Sc$_2$ZrRe$_3$Os$_2$ (R$\bar{3}$m, rhombohedral), (11$\bar{2}$0) surface | r²SCAN | surface energy 2.63 J/m²
WBS4 (P21) | HSE06+D3 | calculated least direct gap 2.45 eV | calculated band gap with spin-orbit coupling 2.18 eV | density 4.86 g/cm³ | energy above competing phases 26 meV/atom
AlN (Pbam, orthorhombic) | r²SCAN | energy of formation -1.60 eV per atom [measured: AlN (P63mc): formation enthalpy -318 kJ/mol (298.15 K)]
D03 Fe$_3$Al | r²SCAN | energy of formation -0.14 eV per atom [measured: formation enthalpy -78 kJ/mol (assessed experimental data)]
Li$_2$SrSiO$_4$ (Ama2, orthorhombic) | HSE | calculated band gap 6.62 eV
CsSc$_2$Hf$_5$N$_8$ (R$\bar{3}$m, rhombohedral) | r²SCAN | volume 12.9 Å³ per atom
ZnTe$_2$ (P$\bar{4}$2$_1$m, tetragonal), (100) surface, slab: large | the study of adsorption in HSE06 (starting from r2SCAN+rVV10's structures) | adsorption energy of CO by HSE06 -0.26 eV
LiBaAgSnS$_4$ (I$\bar{4}$, tetragonal) | HSE | calculated band gap 2.44 eV
GaAl3Te6 (P1) | HSE | calculated least direct gap 1.82 eV | calculated band gap with spin-orbit coupling 1.48 eV
Nb$_2$S$_3$ (Pc, monoclinic) | r²SCAN | density 5.11 g/cm³ | energy above competing phases 59 meV/atom | cohesive energy 5.63 eV/atom | states at Fermi level 0.30 per eV per atom [measured: Nb2S3 (phase not stated): density 5.9 g/cm³ (pycnometry)]
Cs2Ca2BiSb (P4/nmm) | r2SCAN+rVV10 | net moment 0.00 μB per atom
lithium niobate-type MgTiO$_3$, $\mathrm{F_{O}}$ | the study of a defect (r2SCAN, against HSE06's band edges, with one trapped carrier's self-interaction removed) | defect's formation energy in mid-gap, under the growth that favours it -0.91 eV
Tm$_6$Ni$_3$Zn$_2$ (I4/mmm, tetragonal) | r²SCAN | bulk modulus 79 GPa
Ni$_2$Ga$_2$Ge (P$\bar{3}$m1, trigonal), (01$\bar{1}$1) surface, treated as non-magnetic | r²SCAN | work function 4.29 eV
Ca$_6$Mg$_7$Pt$_{16}$ (Fm$\bar{3}$m, cubic) | r²SCAN | density 11.03 g/cm³ | cohesive energy 4.79 eV/atom | states at Fermi level 0.31 per eV per atom
KBiWMoO8 (I-4) | r2SCAN+rVV10 | energy above competing phases 32 meV/atom
LaI (P$\bar{6}$m2, hexagonal) | r²SCAN | shear modulus 27 GPa | Young's modulus 67 GPa
Mo$_7$Si$_{15}$BPO$_{48}$ (P1, triclinic) | r2SCAN+U | density 3.73 g/cm³
bixbyite In$_2$O$_3$, $\mathrm{Zn_{In}}$ | the study of a defect (r2SCAN, against HSE06's band edges, with one trapped carrier's self-interaction removed) | defect's formation energy in mid-gap, under the growth that favours it 1.88 eV
CuHgPS$_4$ (Pna2$_1$, orthorhombic), (310) surface | r²SCAN | surface energy 0.14 J/m²
Th$_5$Au$_2$Bi (I4/mcm, tetragonal) | r2SCAN+rVV10 | largest atomic moment 0.11 μB | magnetisation 0.03 T | size of the spin polarisation at Fermi level 5 %
Be2GaPN4 (Pmn21) | HSE | calculated least direct gap 6.38 eV
InGaHf$_2$Se$_6$ (P3m1, trigonal) | r2SCAN+rVV10 | energy of formation -1.17 eV per atom
HfZrSe$_4$ (P2/m, monoclinic) | r2SCAN+rVV10 | barrier to sliding 2.63 meV/Å² | barrier to sliding, at the harder gap if there are two 2.63 meV/Å²